SrCo3O4 (space group P4/mmm, #123)
functional: r2SCAN
mean atomic volume: 13.5 Å³/atom

SrCaNI (space group P6_3mc, #186)
functional: PBEsol
mean atomic volume: 24.1 Å³/atom

NiCuAl2 (space group P4/mmm, #123)
functional: BEEF-vdW
mean atomic volume: 12.8 Å³/atom

silver indium diselenide (space group P4_2/m, #84)
functional: r2SCAN
mean atomic volume: 33.6 Å³/atom
measured: AgInSe2 (I-42d): volume 27.27 Å³/atom (diffraction)

C40 TiSi2 (space group P6222), +1.5% uniaxial strain along [1-100]
functional: r2SCAN
mean atomic volume: 14.1 Å³/atom
measured: unstrained TiSi2 (Fddd): volume 14.14 Å³/atom (diffraction)

Cu9NTe3 (space group Pm-3m, #221)
functional: r2SCAN
mean atomic volume: 15.8 Å³/atom

YCuZnGe2 (space group I4mm, #107)
functional: PBEsol
mean atomic volume: 17.5 Å³/atom

Li6Cu2In (space group Immm, #71)
functional: SOGGA11
mean atomic volume: 14.6 Å³/atom